First-principles data

Formula  Space group  Functional  Volume per atom [Å³ per atom]  experiment
Cd2Mn3O8  C2/m  r²SCAN+U  11.3  volume 11.22 Å³/atom (diffraction)